Computed values

Q: What does PBE0+D3(BJ) give for BaSrHfTiO6 (space group Pmmm) (-1% uniaxial strain along [001])?
A: The calculated VBM–CBM gap is 4.68 eV.

Task: estimate the vdW-DF result for FePd2Ni3 (space group P4mm) (on the lattice of FeCo2Ni3).
Answer: calculated VBM–CBM gap 0.00 eV

Task: estimate the r2SCAN result for cubic Rb<sub>2</sub>HfI<sub>6</sub>.
Answer: calculated VBM–CBM gap 2.44 eV

Q: What does GW (G₀W₀@LDA) give for perovskite potassium tantalate (under biaxial strain of -1.6% in the (001) plane)?
A: The calculated VBM–CBM gap is 3.65 eV.
In the lab, unstrained KTaO3 (Pm-3m) shows a band gap of 3.5 eV (powder, diffuse reflectance).

Task: estimate the PBE result for Hf<sub>3</sub>ZrO<sub>8</sub> (space group Amm2, #38) (uniaxially strained by -2.4% along [010]).
Answer: calculated VBM–CBM gap 4.31 eV

Q: What does PBE0@PBE give for LaYAl<sub>2</sub>O<sub>6</sub> (space group R32, #155) (under biaxial strain of +0.75% in the (10-10) plane) (remark: doubtful: the cells may differ in a second way, such as a distortion that only some of them made, so their differences needn't come from the stated change)?
A: The calculated VBM–CBM gap is 6.90 eV.

Q: What does PBEsol give for tetragonal barium metaplumbate (remark: doubtful: the gap is so narrow that the bands may be crossed or inverted)?
A: The calculated VBM–CBM gap is 0.08 eV.

Q: What does PBE give for Hf<sub>3</sub>TaN<sub>4</sub> (space group R-3m, #166)?
A: The calculated VBM–CBM gap is 0.00 eV.

Q: What does PBEsol give for IrCuAl2 (space group Cmme) (+1.2% biaxial strain in the (010) plane)?
A: The calculated VBM–CBM gap is 0.00 eV.

Task: estimate the PBE0@PBE result for h-BN (space group P63/mmc).
Answer: calculated VBM–CBM gap 5.53 eV
Measurements on it find a band gap of 6.4 eV (hexagonal, approximate).

Task: estimate the HSE06@PBE result for MgCd2ZnO4 (space group P3m1).
Answer: calculated VBM–CBM gap 1.77 eV

Task: estimate the SCAN result for Mg2Cu3O5 (space group I-4m2).
Answer: calculated VBM–CBM gap 0.00 eV

Q: What does PBEsol give for CuAlAs2P2 (space group C2)?
A: The calculated VBM–CBM gap is 0.84 eV.

Task: estimate the HSE06@PBE result for Sn2BiTaO6 (space group Pmm2).
Answer: calculated VBM–CBM gap 2.59 eV

Task: estimate the vdW-DF-cx result for VNbO<sub>4</sub> (space group Cmmm, #65) (under biaxial strain of +1% in the (010) plane).
Answer: calculated VBM–CBM gap 0.00 eV

Task: estimate the PBE result for Hf₂SrBaO₆ (space group Pmm2) ((100)-plane biaxial strain: +3%, cell clamped out of plane).
Answer: calculated VBM–CBM gap 3.65 eV

Task: estimate the HSEsol result for SbAlNP (space group P3m1, #156).
Answer: calculated VBM–CBM gap 0.00 eV

Task: estimate the LDA result for Cd<sub>2</sub>MgMoO<sub>6</sub> (space group I4/m, #87).
Answer: calculated VBM–CBM gap 1.72 eV

Task: estimate the r2SCAN0 result for C54 RuAl<sub>2</sub> (uniaxially strained by -1% along [100]).
Answer: calculated VBM–CBM gap 1.30 eV
As measured, unstrained RuAl2 (Fddd) has a band gap of 0.3 eV (polycrystal, 95% dense, Arrhenius fit of resistivity above 500 K).

Task: estimate the HSE06@PBE result for Ga<sub>2</sub>SeS (space group P6<sub>3</sub>mc, #186).
Answer: calculated VBM–CBM gap 1.94 eV

Q: What does HSE06@PBE give for SiO<sub>2</sub> (silica) (space group I4<sub>1</sub>/amd, #141)?
A: The calculated VBM–CBM gap is 7.86 eV.
In the lab, SiO2 (amorphous, fused silica) shows a band gap of 9.0 eV (298 K).

Q: What does PBE0 give for CsRbMnCl4 (space group I4mm) (spins ferromagnetic)?
A: The calculated VBM–CBM gap is 5.14 eV.

Q: What does PBE give for Ag<sub>2</sub>AlGaSe<sub>4</sub> (space group I-4, #82)?
A: The calculated VBM–CBM gap is 0.65 eV.

Task: estimate the HSE06@PBE result for a two-dimensional crystal of PbBi<sub>2</sub>Se<sub>4</sub> (+1% in-plane uniaxial strain perpendicular to the shortest lattice vector).
Answer: calculated VBM–CBM gap 1.33 eV

Task: estimate the HSE06 result for a two-dimensional crystal of MoS<sub>2</sub> (molybdenum disulfide) (-1% uniaxial strain along the shortest lattice vector).
Answer: calculated VBM–CBM gap 2.20 eV

Q: What does PBE give for alpha-AlF3 (space group R-3c)?
A: The calculated VBM–CBM gap is 7.56 eV.
Experiment gives it a band gap of 11.0 eV (approximate value).

Task: estimate the r2SCAN result for ScAlN<sub>2</sub> (space group P3m1, #156).
Answer: calculated VBM–CBM gap 0.93 eV

Task: estimate the GW (G₀W₀@PBE) result for 2H-LiNbS<sub>2</sub>.
Answer: calculated VBM–CBM gap 1.06 eV

Q: What does PBEsol0 give for LiNbO3-type zinc metatitanate?
A: The calculated VBM–CBM gap is 5.24 eV.
Measurements on ZnTiO3 (R-3) find a band gap of 3.1 eV.

Q: What does PBEsol0 give for zinc-blende indium phosphide?
A: The calculated VBM–CBM gap is 1.94 eV.
Experimentally, InP (F-43m) has a band gap of 1.35 eV (cubic (-43m)).

Q: What does WC give for Ba<sub>2</sub>LaTaO<sub>6</sub> (space group Pmm2, #25)?
A: The calculated VBM–CBM gap is 2.90 eV.

Q: What does LDA give for thiospinel ZnCo<sub>2</sub>S<sub>4</sub>?
A: The calculated VBM–CBM gap is 0.48 eV.